Computed values

Within r2SCANh, MgCd$_{2}$S$_{3}$ in P6$_{3}$mc is found to have a computed minimum direct band gap of 2.738 eV.
Within TASK, Bi4Sb2Se3 in P-3m1 is found to have a computed minimum direct band gap of 0.961 eV.
Cu2CdO4 in I41/amd was studied in r²SCAN, where its computed minimum direct band gap equals 1.153 eV.
ScAlO3 in R3c was studied in HSE, where its computed minimum direct band gap equals 6.814 eV and its hole effective mass m$_{h}$* harmonically averaged over directions equals 1.032 mₑ.
ZnGa2SiAs4 in I-42m was studied in HSE, where its computed minimum direct band gap equals 1.615 eV.
Within GGA-PBEsol, AlGeP in P3m1 is found to have a computed minimum direct band gap of 1.011 eV.
CaClI in C2/m (P = 0.5 GPa) was studied in r2SCAN+rVV10, where its computed minimum direct band gap equals 4.572 eV.
Within HSE06+D3(BJ), 2H-WSe$_{2}$ in P6$_{3}$/mmc (P = 4.5 GPa) is found to have a computed minimum direct band gap of 2.053 eV. As measured, WSe2 (P63/mmc) at ambient pressure has a smallest direct gap of 1.69 eV (0 K, reflectance of the A exciton).
N$_{3}$SO$_{2}$F in Cc (P = 1 GPa) was studied in DFT-LDA, where its computed minimum direct band gap equals 4.269 eV.
Within GGA-PBEsol, In$_{3}$BP$_{3}$Sb in Amm2 is found to have a computed minimum direct band gap of 0.303 eV.
GaCuSSe in I2$_{1}$2$_{1}$2$_{1}$ was studied in HSE, where its computed minimum direct band gap equals 1.743 eV. Experimentally, GaCuSSe (I-42d) has a band gap of 2.08 eV (experimental value quoted from Samanta).
BiAsOS$_{2}$ in Ima2 was studied in DSH, where its computed minimum direct band gap equals 1.383 eV.
InAsO$_{4}$ in I$\bar{4}$ was studied in HSE, where its computed minimum direct band gap equals 5.072 eV.
NbPO$_{5}$ in P4/nmm (under biaxial strain of -0.8% in the (100) plane) was studied in DD-RSH-CAM, where its computed minimum direct band gap equals 7.066 eV.
AgNaF$_{2}$ in P2$_{1}$/m (+2% axial strain along [100] at fixed cross-section) was studied in r2SCAN+D3(BJ), where its computed minimum direct band gap equals 1.814 eV.
Within CAM-B3LYP+SOC, AlCuSTe in Cc ((001) in-plane biaxial strain of +3%, no out-of-plane cell relaxation) is found to have a computed minimum direct band gap of 4.824 eV.